DFT results

Q: What does SevenNet-l3i5 (machine-learned potential) give for CaCu3B2 (P6/mmm, #191)?
A: The cell volume per atom is 12 A^3/atom.

Q: What does GGA-PBEsol give for alpha-zinc(II) chloride (remark: doubtful)?
A: The cell volume per atom is 26 A^3/atom.
In the lab, ZnCl2 (P21/c) shows a volume of 25.10 Å³/atom (diffraction).

Q: What does DFT-LDA give for Y2Zn3Al (Cm, #8)?
A: The cell volume per atom is 19 A^3/atom.

Q: What does BEEF-vdW give for TiNb2Mo5 (I4/mmm, #139)?
A: The cell volume per atom is 16 A^3/atom.

Q: What does BEEF-vdW give for PtNi2Ge4 (R-3m)?
A: The cell volume per atom is 16 A^3/atom.

Task: estimate the DFT-LDA result for CaMgTe2 (R-3m, #166).
Answer: cell volume per atom 28 A^3/atom

Q: What does GGA-PBEsol give for Ag2Au2SnPbO4 (C2, #5)?
A: The cell volume per atom is 17 A^3/atom.

Task: estimate the DFT-LDA result for SnGeSi (Imm2, #44).
Answer: cell volume per atom 24 A^3/atom

Q: What does SOGGA give for Ag3Al5 (Cmm2, #35)?
A: The cell volume per atom is 16 A^3/atom.

Q: What does HSE give for W2Ta2C3 (C2/m, #12)?
A: The cell volume per atom is 12 A^3/atom.

Q: What does r²SCAN give for ordered Mg0.25Cd0.75Te (I-42m, #121)?
A: The cell volume per atom is 35 A^3/atom.

Task: estimate the HSE12s result for K2N2Cl (C2/m, #12).
Answer: cell volume per atom 24 A^3/atom